Computed values

Compound	Symmetry	System	Functional	Mean atomic volume [Å3/atom]	expt.
trigonal Ba2HfTe6Zr	#164	-	PET-OMat-S (machine-learned potential)	35.0	-
MoSi2-type CuHf2	-	+2.4% axial strain in the [001] direction	PET-MAD-S 1.6 (machine-learned potential)	18.5	unstrained CuHf2 (I4/mmm): volume = 18.64 Å³/atom (diffraction)
Sn3C2Ge	P3m1	-	PBE	20.4	-
wurtzite GaAs	P63mc	-	r2SCAN	22.7	GaAs (F-43m): volume = 22.59 Å³/atom (diffraction)
monoclinic Al5InN6	#8	-	PBEsol	11.2	-
antiperovskite CNi3Zn	-	biaxial ε∥ = +1%, (001) plane	PBE	10.9	-
monoclinic MoNbSi6Ti	#3	-	PBEsol	13.8	-
trigonal CN4V4W	#156	-	LDA	8.7	-